Within HSEsol, cubic Mg2GeS4 [Fd-3m] is found to have a mean atomic volume of 19 Å³ per atom.
Within r2SCAN meta-GGA, LaPt2As [I-42d] is found to have a mean atomic volume of 25 Å³ per atom.
tetragonal Ti4FeAu3 [P4/mmm] was studied in DFT (PBEsol), where its mean atomic volume equals 15 Å³ per atom.
tetragonal Cu4Ag5 [I4/mmm] was studied in EAM (force field), where its mean atomic volume equals 15 Å³ per atom.
MgSn2ZnTe4 [P2/m] was studied in DFT (PBEsol), where its mean atomic volume equals 28 Å³ per atom.
Within r2SCAN meta-GGA, orthorhombic Ta4Pd [Fmmm] is found to have a mean atomic volume of 17 Å³ per atom.
Within PET-OMAD-S (machine-learned potential), rhombohedral WHf4C5 [R3m] is found to have a mean atomic volume of 15 Å³ per atom.
monoclinic ZrTaSn2Te8 [P2/m] was studied in r²SCAN+D3(BJ), where its mean atomic volume equals 32 Å³ per atom.
Within r2SCAN meta-GGA, tetragonal iron(III) phosphate [I41/a] (at 6 GPa) is found to have a mean atomic volume of 9 Å³ per atom. Experiment gives FePO4 (P3121) at ambient pressure a volume of 13.66 Å³/atom (293 K, diffraction).
rhombohedral Sc5SeO4 [R-3m] was studied in DFT (PBEsol), where its mean atomic volume equals 12 Å³ per atom.
Within DFT-LDA, L10 VRh (+1% uniaxial strain along [100]) is found to have a mean atomic volume of 13 Å³ per atom. Measurements on unstrained VRh (P4/mmm) find a volume of 13.58 Å³/atom (diffraction).
Within AM05, CsCl-type TiRu is found to have a mean atomic volume of 14 Å³ per atom. Experiment gives TiRu (Pm-3m) a volume of 14.42 Å³/atom (diffraction).
Within r2SCAN meta-GGA, Cu3SO4F [P-43m] is found to have a mean atomic volume of 11 Å³ per atom.
triclinic magnesium pyrovanadate (-0.5% uniaxial strain along [010]) was studied in SevenNet-0 (machine-learned potential), where its mean atomic volume equals 13 Å³ per atom. In experiments on unstrained Mg2V2O7 (P-1), the volume is 12.13 Å³/atom (diffraction).
Within HSE06+D3, triclinic C6Al2Cl10N2S4 [P-1] (at 0.5 GPa) is found to have a mean atomic volume of 22 Å³ per atom. In the lab, C6Al2Cl10N2S4 (P-1) at ambient pressure shows a volume of 22.63 Å³/atom (293 K, diffraction).
Within MACE-MPA-0+D3(BJ) (machine-learned potential), trigonal Pt3SSe5 [P31m] (remark: doubtful: it relaxed to a cell whose proportions differ from the given one's by over 8%) is found to have a mean atomic volume of 20 Å³ per atom.
Within DFT (PBEsol), cubic WIrCoCu [F-43m] (at 6 GPa) is found to have a mean atomic volume of 13 Å³ per atom.
Within PET-OMat-S (machine-learned potential), tetragonal Ti2RuRhCo2Al2 [P-4m2] is found to have a mean atomic volume of 13 Å³ per atom.
Within PET-OMat-S (machine-learned potential), monoclinic Ni3Au3Sn2 [Pm] (+0.8% biaxial strain in the (001) plane) is found to have a mean atomic volume of 16 Å³ per atom.
Within DFT (PBEsol), Nb6C5N [P-31m] is found to have a mean atomic volume of 11 Å³ per atom.
tetragonal Mn3Si4 [I4/mmm] (spins alternating (110) planes) was studied in DFT (PBEsol), where its mean atomic volume equals 11 Å³ per atom.
rhombohedral tungsten(VI) chloride [R-3] was studied in r²SCAN+D3(BJ), where its mean atomic volume equals 25 Å³ per atom. When it is measured, the volume is 25.50 Å³/atom (diffraction).
Within EAM (force field), NiAu4 [I4/mmm] is found to have a mean atomic volume of 16 Å³ per atom.
Within MACE-MPA-0 (machine-learned potential), double perovskite Ba2CdWO6 [Fm-3m] is found to have a mean atomic volume of 15 Å³ per atom.
trigonal Ga4Al2As3Sb3 [P3m1] (+1.5% biaxial strain in the (0001) plane) was studied in MACE-MPA-0 (machine-learned potential), where its mean atomic volume equals 27 Å³ per atom.
hexagonal SrAg4Zn [P-6m2] was studied in DFT-LDA, where its mean atomic volume equals 20 Å³ per atom.
Within rVV10, triclinic C10H4Cl2N2S [P-1] is found to have a mean atomic volume of 12 Å³ per atom. Measurements on it find a volume of 13.25 Å³/atom (299 K, diffraction).
Within SevenNet-0 (machine-learned potential), FeB-type MnB [Pnma] (-0.75% biaxial strain in the (010) plane) is found to have a mean atomic volume of 8 Å³ per atom. Experimentally, unstrained MnB (Pnma) has a volume of 8.58 Å³/atom (diffraction).
Within r²SCAN+D3(BJ), trigonal Bi4As2S3 [P-3m1] is found to have a mean atomic volume of 26 Å³ per atom.
tetragonal TaCoAg2Al4 [P4/mmm] was studied in DFT (PBEsol), where its mean atomic volume equals 15 Å³ per atom.
hexagonal Hf3Nb3Ge2Si [P-62m] was studied in SevenNet-0 (machine-learned potential), where its mean atomic volume equals 18 Å³ per atom.
rhombohedral carbon oxysulfide [R3m] (at 2 GPa) was studied in PET-OMat-S+D3(BJ) (machine-learned potential), where its mean atomic volume equals 18 Å³ per atom.